{"compound": "Ga₃Zr₈Si₅Te₈", "space_group": "P4̄m2", "method": "r2SCAN", "atomic volume [Å³/atom]": 23.3}
{"compound": "Cd₂CoTeO₆", "space_group": "P2₁/c", "method": "r2SCAN", "atomic volume [Å³/atom]": 11.5}
{"compound": "LiYC₃Te₂", "space_group": "P2₁/m", "method": "r2SCAN", "atomic volume [Å³/atom]": 21.0}
{"compound": "ordered HfGeTe₀.₅Se₀.₅", "space_group": "P4mm", "method": "r2SCAN+rVV10", "atomic volume [Å³/atom]": 20.6}
{"compound": "Ag₂Ir₃Te₉", "space_group": "Cmcm", "method": "r2SCAN", "atomic volume [Å³/atom]": 25.9}
{"compound": "Cs₂BeAlTiO₄(AsO₄)", "space_group": "Pc", "method": "HSE06", "atomic volume [Å³/atom]": 17.2}
{"compound": "Na₂Zr₆C₅", "space_group": "P3̄m1", "method": "r2SCAN+rVV10", "atomic volume [Å³/atom]": 17.0}
{"compound": "BaSiP₂", "space_group": "I4̄2d", "method": "r2SCAN", "atomic volume [Å³/atom]": 24.7}
{"compound": "Cs2Ca6Au2SnSb3", "space_group": "P4mm", "method": "r2SCAN+rVV10", "atomic volume [Å³/atom]": 32.6}
{"compound": "NiTi₄Te₈", "space_group": "P3m1", "method": "r2SCAN", "atomic volume [Å³/atom]": 26.0}
{"compound": "BaLaTi₄As₄O₂", "space_group": "P4/mmm", "method": "r2SCAN", "atomic volume [Å³/atom]": 19.0}
{"compound": "Cs₂Sc₉Te₁₂", "space_group": "P3̄1m", "method": "r2SCAN+rVV10", "atomic volume [Å³/atom]": 31.5}
{"compound": "Cu₁₁As", "space_group": "P3̄m1", "method": "r2SCAN", "atomic volume [Å³/atom]": 11.8}
{"compound": "TlYO3", "space_group": "Ibca", "method": "HSE06", "atomic volume [Å³/atom]": 14.8}
{"compound": "NbGaGe", "space_group": "Fdd2", "method": "r2SCAN", "atomic volume [Å³/atom]": 16.3}
{"compound": "CdBeSiTe₄", "space_group": "I4̄", "method": "r2SCAN+rVV10", "atomic volume [Å³/atom]": 29.8}
{"compound": "CsK2", "space_group": "Fd-3m", "method": "PBEsol", "atomic volume [Å³/atom]": 84.1, "experimental value": "CsK2 (P63/mmc): volume = 87.50 Å³/atom (diffraction)"}
{"compound": "CaHf2ZrN4", "space_group": "R-3m", "method": "r2SCAN", "atomic volume [Å³/atom]": 12.4}
{"compound": "K₂Ba(O₂)₂", "space_group": "C2/m", "method": "HSE06", "atomic volume [Å³/atom]": 18.1}
{"compound": "LiYMg6", "space_group": "P-43m", "method": "r2SCAN", "atomic volume [Å³/atom]": 23.9}
{"compound": "Cu₁₂Hg₆Sn₅SiTe₂₄", "space_group": "C2", "method": "HSEsol", "atomic volume [Å³/atom]": 29.0}
{"compound": "Cd₂SiS₄", "space_group": "I4̄", "method": "r2SCAN+rVV10", "atomic volume [Å³/atom]": 22.6}
{"compound": "Ca2WTeO8", "space_group": "P2", "method": "r2SCAN", "atomic volume [Å³/atom]": 13.0}
{"compound": "Ti6Pt7Ge5Sb2", "space_group": "P1", "method": "r2SCAN", "atomic volume [Å³/atom]": 18.9}
{"compound": "Ba2PdGaO2", "space_group": "P4/nmm", "method": "r2SCAN", "atomic volume [Å³/atom]": 20.0}
{"compound": "ordered Hf₀.₂₅Ti₀.₇₅N", "space_group": "I4/mmm", "method": "r2SCAN", "atomic volume [Å³/atom]": 10.1}
{"compound": "MgBe2Cl6", "space_group": "Fdd2", "method": "r2SCAN", "atomic volume [Å³/atom]": 24.9}
{"compound": "CaAl₂As₂", "space_group": "P6₃/mmc", "method": "HSEsol", "atomic volume [Å³/atom]": 22.8}
{"compound": "AgAlS2", "space_group": "R-3m", "method": "r2SCAN+rVV10", "atomic volume [Å³/atom]": 19.4, "experimental value": "AgAlS2 (P3m1): volume = 18.14 Å³/atom (diffraction)"}
{"compound": "AlIrTa₂O₈", "space_group": "Cmm2", "method": "PBE0", "atomic volume [Å³/atom]": 10.7}
{"compound": "Al₇Te₁₀", "space_group": "R32", "system": "no spin", "method": "r2SCAN+rVV10", "atomic volume [Å³/atom]": 32.2}
{"compound": "Zn₂Al₃Sb₃Te₂", "space_group": "C2", "method": "r2SCAN", "atomic volume [Å³/atom]": 29.2}